| Crystal | Space group | System | Theory | Remark | Result | expt. |
|---|---|---|---|---|---|---|
| Pb4H6Cl10Si4 | P-1 | - | DFT-LDA | - | calculated minimum direct energy gap 2.127 eV | - |
| In6TeSe2S3 | P3m1 | -2% uniaxial strain parallel to [11-20] | rev-vdW-DF2 | - | calculated VBM–CBM gap 0.00 eV | - |
| Sc2Se3 | Fddd | - | r²SCAN | - | mean atomic volume 24.3 Å³/atom | - |
| Co2Cu3Al3 | Pmmm | - | HSE | doubtful | E_f -0.24 eV atom⁻¹ | - |
| InGeO3 | P-31m | - | GGA-PBEsol | - | electron effective mass m* 0.23 m₀ | - |
| NaInHfF6 | P312 | ε_biax = +2% in the (10-10) plane | BLYP | - | mean atomic volume 20.3 Å³/atom | - |
| M'-LuTaO4 | - | ε_biax = +2% in the (100) plane | GGA-PBEsol | - | directionally averaged hole effective mass (harmonic mean) 1.418 m₀; ΔE vs. the undeformed cell 6.559 meV/atom; mean biaxial stress (tension positive) 4.305 GPa | - |
| α-TeO2 | P41212 | +1% uniaxial strain parallel to [001] | HSE | - | calculated VBM–CBM gap 4.18 eV | unstrained TeO2 (α, P41212): optical gap 3.75 eV |
| PdAgCuO4 | Imma | -0.5% biaxial strain in the (001) plane | PBEsol+DMFT | - | max. long-lived d moment (PM state) 0.452 μ_B; largest unscreened (instantaneous) d-shell local moment 1.137 μ_B; quasiparticle mass enhancement factor m*/mb 1.987 | - |
| NbMo2S3Se3 | P3m1 | - | r2SCAN+D3(BJ) | - | E_f -0.96 eV atom⁻¹ | - |
| ordered SnS0.25Se0.75 | C2/m | -2.4% [001] uniaxial strain, lateral dimensions fixed | GGA-PBEsol | - | calculated VBM–CBM gap 0.00 eV | unstrained SnS0.25Se0.75 (alloy, Pnma): band gap 0.94 eV (300 K) |
| TiPd2O6 | P-31m | - | r²SCAN | doubtful | directionally averaged hole effective mass (harmonic mean) 1.923 m₀ | - |
| AuCu5 | Pmmn | - | r²SCAN | - | mean atomic volume 12.6 Å³/atom | - |
| SnBrI | Pnma | +1.5% biaxial strain in the (001) plane | DFT-LDA | - | calculated minimum direct energy gap 2.250 eV | - |
| SbNiF6 | R-3 | - | TM | - | mean density of states in a window of roughly ±0.2 eV centred on EF 0.273 states/eV per atom; spin polarization near EF -73.79 %; maximum atom-resolved spin moment 1.600 μ_B | - |
| Cu8Ru | I4/mmm | - | GGA-PBEsol | - | lowest optical phonon frequency at Γ (imaginary shown as negative) 143.3 cm⁻¹ | - |
| Ti3IrNi3Si5 | R3m | - | MACE-MPA-0 (machine-learned potential) | - | lowest optical phonon frequency at Γ (imaginary shown as negative) 11.65 cm⁻¹ | - |
| InAlPSb | P2221 | - | optPBE-vdW | doubtful: the gap is so narrow that the bands may be inverted | directionally averaged hole effective mass (harmonic mean) 0.078 m₀ | - |
| BaSbO3 | C2/m | - | PBEsol+D3(BJ) | - | mean atomic volume 14.9 Å³/atom | - |
| CuMnCl3I | P1 | - | r²SCAN | - | maximum atom-resolved spin moment 3.970 μ_B | - |
| Ba2SnOS3 | Immm | - | AM05 | - | mean atomic volume 24.2 Å³/atom | - |
| YbScRh2Te2 | P-4m2 | - | r²SCAN | - | mean atomic volume 21.5 Å³/atom | - |
| In5C3N | P63mc | - | GGA-PBEsol | - | optical reflectivity at a wavelength of 589 nm 41.08 %; index of refraction n for 589 nm light 4.266; imaginary part of the refractive index at 589 nm 1.108; index of refraction n for 193 nm light 1.716; imaginary part of the refractive index at 193 nm 1.980 | - |
| LaSc3Co4Ge2Si2 | I4mm | ε_biax = -3% in the (001) plane | r²SCAN | - | strain along the (001) plane normal 3.800 % | - |